Calculated properties

Calculations on MgGe2SnTe5 (space group P3m1) with LDA yield a formation energy from the elements of -0.23 eV/atom.
With GGA-PBE, we obtain for TaNb3As2P2 (space group Cm) a volume of 16.9 Å3/atom.
With PBE+D3(BJ), we obtain for corundum-type indium oxide (+2% (11-20) biaxial strain) an energy difference ΔE with respect to the unstrained lattice of 6.977 meV per atom and a direction-averaged in-plane stress σip (positive for tension) of 4.108 GPa.
With GGA-PBEsol, we obtain for Ti8C5 (space group R-3m) (-1.5% (0001) biaxial strain) a volume of 11.8 Å3/atom.
Calculations on tetragonal barium peroxide with PBE+D3(BJ) yield a computed E_gap of 2.33 eV.
Calculations on TiSiO4 (titanium orthosilicate) (space group P63) (in the unit cell of GeSiO4) with GGA-PBEsol (remark: doubtful) yield an average distance from the Ti site to its 4 nearest neighbors of 1.789 Å.
Calculations on HfVO4 (space group I-4m2) (ferromagnetic configuration) with RPBE (remark: doubtful: it includes the strain energy of another functional's geometry) yield a formation energy from the elements of -2.69 eV/atom.
Calculations on TaC (tantalum carbide) (space group P3m1) with r²SCAN+rVV10 (remark: doubtful: it includes the strain energy of another functional's geometry) yield a formation energy from the elements of 0.52 eV/atom. In the lab, TaC (cubic face-centered, Fm-3m) shows a formation enthalpy of -0.737 eV/atom.
Calculations on NiFe2 (space group Fm-3m) with r²SCAN+rVV10 yield a formation energy from the elements of 0.43 eV/atom.
With PET-OMAD-S (machine-learned potential), we obtain for TaNb2CN2 (space group Immm) (remark: without LO-TO splitting) a highest optical phonon frequency at Γ of 704 cm^-1.
Calculations on InGaPAs (space group P-4m2) (-1.2% (110) biaxial strain) with HSE06@PBE yield a computed lowest direct band-gap energy E_dir of 0.912 eV.
With HSE, we obtain for W3MoS5Se3 (space group P3m1) a computed lowest direct band-gap energy E_dir of 1.621 eV.
With PET-OMAD-S (machine-learned potential), we obtain for InI (indium(I) iodide) (space group Cmcm) a volume of 34.5 Å3/atom. Experiment gives it a volume of 37.20 Å³/atom (diffraction).
With SevenNet-0 (machine-learned potential), we obtain for Ge3HfO8 (space group P2/m) a volume of 10.5 Å3/atom.
With HSEsol, we obtain for ordered In0.75Ga0.25N (space group P3m1) a computed lowest direct band-gap energy E_dir of 0.805 eV.
With PBE+D3(BJ), we obtain for ReSeS (space group P-6m2) a formation energy from the elements of -0.24 eV/atom.